Simulation summary

AgC2N3 [Pnma], at 8 GPa
functional: HSE06 hybrid DFT
calculated band gap: 4.47 eV

Sr2PtGe [#160]
functional: HSE06 hybrid DFT
calculated band gap: 0.00 eV

CuAuInAlTe4 [#82], +1.6% biaxial strain in the (110) plane
functional: r2SCAN meta-GGA
calculated band gap: 0.17 eV

ScBiGa2O6 [#147]
functional: HSE06 hybrid DFT
calculated band gap: 3.74 eV

Ga2Al2BP5 [#160]
functional: HLE17
calculated band gap: 1.26 eV

W3TaS8 [P-6m2]
functional: r2SCAN+D3(BJ)
calculated band gap: 0.00 eV

TiPt7 [#187]
functional: HSE06 hybrid DFT
calculated band gap: 0.00 eV

Mg3HfAu4 [#123]
functional: SCAN
calculated band gap: 0.00 eV

MnV [#221]
functional: HSE06 hybrid DFT
calculated band gap: 0.00 eV

Ag5F4I [#87]
functional: GGA-PBEsol
remark: doubtful: the gap is so narrow that the bands may be crossed or inverted
calculated band gap: 0.07 eV

Co2PdSi2 [#156]
functional: BEEF-vdW
calculated band gap: 0.00 eV

SbGaO3 [#160], on the lattice of SbAlO3
functional: MS2
calculated band gap: 3.24 eV

Sc2BiSbO8 [#65]
functional: HSE06 hybrid DFT
calculated band gap: 2.07 eV

YFe2Ge2 [I4/mmm], on the lattice of YPt2Ge2
functional: GGA-PBEsol
calculated band gap: 0.00 eV
measured: unstrained YFe2Ge2 (I4/mmm): band gap 0 eV (a metal, no gap)

Hf2ZnAl [#47]
functional: HSE12
calculated band gap: 0.00 eV

Hf2CAs [#194], +1% biaxial strain in the (0001) plane
functional: SCAN
calculated band gap: 0.00 eV

Ti4MoWSe2Te10 [#8], -2% uniaxial strain along [010]
functional: HSE06 hybrid DFT
calculated band gap: 0.00 eV

MgAuSb [F-43m], +1% biaxial strain in the (001) plane
functional: HSEsol
calculated band gap: 0.00 eV

Ta7VC4 [#6]
functional: v2-sregTM
calculated band gap: 0.00 eV

hexagonal lanthanum oxide, +2% uniaxial strain along [11-20], other dimensions held
functional: WC
calculated band gap: 3.69 eV
measured: unstrained La2O3 (P-3m1): band gap 5.5 eV (optical edge)

Li2HCl [#166], +1% biaxial strain in the (0001) plane
functional: HSE06@PBE
calculated band gap: 5.07 eV

Sc2RuAu [Pm-3m]
functional: r2SCAN meta-GGA
calculated band gap: 0.00 eV

Mg3BN3 (magnesium boron nitride) [#123], +1% uniaxial strain along [001]
functional: GGA-PBEsol
calculated band gap: 0.24 eV

COSe [#160]
functional: DD-r2SCANH
calculated band gap: 7.37 eV

La2GeI2 [R-3m], at 2 GPa
functional: DFT-LDA
calculated band gap: 0.20 eV

BaGeAs2O8 [#12], +1.6% biaxial strain in the (001) plane, other dimensions held
functional: r2SCAN meta-GGA
calculated band gap: 3.53 eV

Ba3Cu6SiGe2 [#12], C2/m order with 67% unlike pairs
functional: HSEsol
calculated band gap: 0.00 eV

YZrSbO6 [#149]
functional: GGA-PBEsol
calculated band gap: 3.19 eV

Ca4O2TeSe [#38]
functional: r2SCAN meta-GGA
calculated band gap: 2.01 eV

Ti2CrN3 [#139], -1.5% biaxial strain in the (001) plane
functional: LAK
calculated band gap: 0.00 eV

C32H34N2O2S2 [#2], at 4.5 GPa
functional: rVV10
remark: doubtful: the cell isn't fully relaxed
calculated band gap: 0.74 eV

Ag4Cu5Al3 [#156]
functional: HISS+SOC
calculated band gap: 0.00 eV